Within DFT-HSE06, Fr2KTl3Cl6 (space group Amm2) is found to have a calculated band-gap energy of 4.05 eV.
O6 Sn2 Zr1 (space group P-31m) was studied in OFR2, where its calculated smallest direct gap equals 3.252 eV.
O2 Sn1 (space group Pnma) (constrained to the TiO2 lattice) was studied in DFT-r2SCAN, where its mean nearest-neighbor separation equals 2.004 Å and its ⟨dNN⟩ (Sn site, 6-fold coordination) equals 2.030 Å.
Ca1 La1 Rh2 (space group Fm-3m) was studied in DFT-PBEsol, where its resistivity ρ at 300 K equals 15.1 micro-ohm cm.
C1 N1 Ta2 V2 (space group P-3m1) was studied in DFT-PBEsol, where its lowest optical phonon frequency at Γ (imaginary shown as negative) equals 87.07 1/cm, its phonon-limited basal-plane resistivity at 300 K equals 22.25 micro-ohm cm, its c-axis resistivity due to electron-phonon scattering at 300 K equals 23.41 micro-ohm cm, its λe-ph equals 0.372 and its 300 K electron mean free path equals 6.569 nm.
Within DFT-r2SCAN, Co1 Ge1 Mg1 (space group P4/nmm) (-0.75% equibiaxial strain in (001)) is found to have a lowest optical phonon frequency at Γ (imaginary shown as negative) of 148.0 1/cm.
Within DFT-PBEsol, CuRh3Al4 (space group Pmmm) is found to have a near-Fermi-level density of states (DOS, window half-width ≈ 0.2 eV) of 0.385 states/eV per atom, a GH of 60.23 GPa, a Hill-averaged Young's modulus of 163.4 GPa, a νH of 0.356, a polycrystalline P-wave velocity of 5.958 km s⁻¹ and an isotropic aggregate VS of 2.815 km s⁻¹.
Within DFT-PBEsol, Pb4 Se1 Sn1 Te4 (space group C2/m) (ε_[001] = -1%, uniaxial) is found to have an atomic volume of 31.8 Å³ per atom.
When unstrained Bi1 O2 (C2/c) is measured, the optical gap is 2.0 eV (at an unstated temperature). Bi1 O2 (space group C2/c) (ε_[001] = +2%, uniaxial) was studied in DFT-HSE06, where its calculated band-gap energy equals 2.22 eV.
Within DFT-PBEsol, RhIn2 (space group I4/mcm) is found to have a resistivity ρ at 300 K of 13.1 micro-ohm cm.
Within DFT-r2SCAN, Hf1 La2 O5 (space group C2/c) is found to have a ρ of 7.313 g/cc, a mean nearest-neighbor separation of 2.154 Å, a cell parameter along the b axis of 5.625 Å, a c-axis lattice parameter of 7.889 Å, a conventional-cell β of 110.5 deg and a ⟨dNN⟩ (La site, 6-fold coordination) of 2.479 Å.
Ag1 Cs1 S1 (space group P-6m2) was studied in MS0, where its directionally averaged hole effective mass (harmonic mean) equals 0.395 m0.
Rb2 Sc1 Se4 Y1 (space group P2/m) (uniaxial [001] strain of +2.4%, laterally clamped) was studied in DFT-HSE06, where its calculated smallest direct gap equals 2.543 eV.
Mg1 Ti5 (space group P-6m2) was studied in DFT-PBEsol, where its lowest optical phonon frequency at Γ (imaginary shown as negative) equals 41.18 1/cm.
Within DFT-r2SCAN, La1 Lu1 O8 Ta2 (space group C2) is found to have a lowest optical phonon frequency at Γ (imaginary shown as negative) of 97.38 1/cm, an average ε∞ of 4.366 and a n∞ (orientational average) of 2.090.
Experiment gives HfO2 (P21/c) a volume of 11.53 Å³/atom (diffraction). Within PET-OMat-S+D3(BJ) (machine-learned potential), HfO2 (space group P42/nmc) is found to have an atomic volume of 11.0 Å³ per atom.
Hf3 In8 Ta1 (space group I4/mmm) was studied in rev-vdW-DF2 (remark: doubtful: it includes the strain energy of another functional's geometry), where its mixing energy relative to HfIn2 and TaIn2 in the P4/mmm structure equals -0.389 meV/atom.
Bi1 Cs2 La1 S4 (space group P2/m) was studied in SG4, where its calculated band-gap energy equals 1.89 eV.
Hf3 N1 Ni1 (space group Cmcm) was studied in DFT-r2SCAN, where its near-Fermi-level density of states (DOS, window half-width ≈ 0.2 eV) equals 0.426 states/eV per atom.
Cu4 Ge1 S3 Se5 Si1 Zn2 (space group P1) was studied in PET-OMat-S (machine-learned potential), where its GH equals 29.50 GPa, its Hill-averaged Young's modulus equals 76.93 GPa, its maximum zone-centre vibrational frequency of the computational cell equals 444.6 1/cm, its mixing energy relative to Cu4Zn2Si2Se5S3 and Cu4Zn2Ge2Se5S3 in the P1 structure equals -0.563 meV/atom, its νH equals 0.304 and its polycrystalline P-wave velocity equals 4.633 km s⁻¹.
Cs1 Hf1 Li2 Rb1 Se4 (space group P2) was studied in DFT-HSE06, where its a equals 6.357 Å, its cell parameter along the b axis equals 6.327 Å, its c-axis lattice parameter equals 7.673 Å, its ρ equals 4.236 g/cc, its mean nearest-neighbor separation equals 2.805 Å and its conventional-cell β equals 112.7 deg.
C15 NbCo2 (space group Fd-3m) was studied in DFT-HSE06, where its lowest optical phonon frequency at Γ (imaginary shown as negative) equals -98.82 1/cm.
Ir1 Pt1 Ti1 (space group P63/mmc) was studied in DFT-r2SCAN, where its phonon-limited basal-plane resistivity at 300 K equals 46.60 micro-ohm cm, its c-axis resistivity due to electron-phonon scattering at 300 K equals 31.71 micro-ohm cm, its λe-ph equals 0.616 and its 300 K electron mean free path equals 4.428 nm.
Co1 H6 La1 (space group R-3m) was studied in DFT-HSE06, where its calculated band-gap energy equals 3.15 eV.